Simulation summary

1. In2NP in P3m1, (11-20) surface, 7.8 Å film: LAK electron affinity χ 4.58 eV
2. orthorhombic B1 Ga1 N1 P1 in Pmn2_1: PBEsol computed largest gap near E_F 0.868 eV, computed E_LUMO − E_HOMO 0.868 eV
3. orthorhombic intermetallic HfTa3 in Cmmm, (010) face, 11.8 Å thick layer: LDA density of states within about 0.2 eV of the Fermi energy 1.459 states/eV per atom
4. tetragonal LaNi2Si2 (lanthanum nickel silicide) in I4/mmm, (100) face, 6.1 Å thick layer: PBEsol computed band gap E_g 0.00 eV
5. orthorhombic PtPdGe2 (platinum palladium germanide) in Pmn2_1, (010) face, 11.4 Å thick layer: PBEsol average distance from each atom to its closest neighbor 2.488 Å, extent of the slab's atomic coordinates along the surface normal 10.53 Å, shortest interatomic distance 2.459 Å
6. orthorhombic Ta2WReS8 (tantalum tungsten rhenium sulfide) in Pmm2, V_Ta× defect (site 2 of 2), 24-atom supercell: PBE+D3(BJ) density of states within about 0.4 eV of the Fermi energy 0.535 states/eV per atom
7. 1T-SnSe2 in P-3m1, isolated sheet, 5 monolayers: r2SCAN+rVV10 computed band gap E_g 0.79 eV; vs measured: bulk SnSe2 (P-3m1): band gap 1.31 eV (indirect absorption edge at 5-300 K)
8. tetragonal C1 Cr2 N1 Nb2 in P4mm, W_Nb defect (next to 4 C and 1 N), substituted fraction x = 1/8: LDA (remark: doubtful: it includes the strain energy of another functional's geometry) energy of substitution 0.89 eV